First-principles data

Calculations on KRbLi2Te2 in P4mm with PBEsol yield a volume of 30 Å^3/atom.
Calculations on RuRh8 in I4/mmm with PET-OMat-S (machine-learned potential) yield a volume of 14 Å^3/atom.
Calculations on LaCuAg3Si2 in Pm with PET-OMAD-S (machine-learned potential) yield a volume of 18 Å^3/atom.
Calculations on In5GaSe3S3 in Cm with rVV10 yield a volume of 28 Å^3/atom.
Calculations on SrLaPt2As2 in P-3m1 with PBEsol yield a volume of 22 Å^3/atom.
With PET-MAD-S 1.6 (machine-learned potential), we obtain for Sc5SiSe4 in I4/m a volume of 21 Å^3/atom.
With MEAM (force field), we obtain for ZrAg2 in I4/mmm (remark: doubtful: it relaxed to a cell whose proportions differ from the given one's by over 8%) a volume of 19 Å^3/atom.
With HSEsol, we obtain for Y4Fe4InGa in C2/m a volume of 19 Å^3/atom.
With r2SCAN, we obtain for CrRu5 in P1 a volume of 13 Å^3/atom.
Calculations on TiNbC in R3m with SevenNet-l3i5 (machine-learned potential) yield a volume of 14 Å^3/atom.
With r2SCAN, we obtain for Ba2OHI in C2/m a volume of 29 Å^3/atom.
Calculations on LaPt2Ni3 in P6/mmm with PBEsol yield a volume of 16 Å^3/atom.
With PET-OMat-S (machine-learned potential), we obtain for PbSi4Ge4C in P1 a volume of 21 Å^3/atom.
With r2SCAN+rVV10, we obtain for Zr2Sn in P4/nmm a volume of 23 Å^3/atom.
With PBEsol, we obtain for Y4Co2Pd in C2/m a volume of 21 Å^3/atom.
Calculations on W2Ru2Cu3Ni in Fmmm with HSEsol yield a volume of 13 Å^3/atom.
With PET-MAD-S 1.6 (machine-learned potential), we obtain for Ta2WTiC4 in I-4m2 a volume of 11 Å^3/atom.
Calculations on Hf2GaN in R-3m with r2SCAN yield a volume of 15 Å^3/atom.
Calculations on CdBr2 in P63mc with HSE06+D3 yield a volume of 30 Å^3/atom.
With PET-OMat-S (machine-learned potential), we obtain for Ta2Nb2Ru5Co in Cm a volume of 15 Å^3/atom.
Calculations on Ta3MoRh2Co2 in Fmm2 with r2SCAN yield a volume of 14 Å^3/atom.
Calculations on CaNi4Si6 in I-42m with r2SCAN+rVV10 yield a volume of 14 Å^3/atom.
With r2SCAN+D3(BJ), we obtain for CuInSe2 in C2 a volume of 23 Å^3/atom. Experimentally, CuInSe2 (I-42d) has a volume of 24.26 Å³/atom (diffraction).
Calculations on LiCuAl2Se4 in I-42m with PBEsol+D3 yield a volume of 22 Å^3/atom.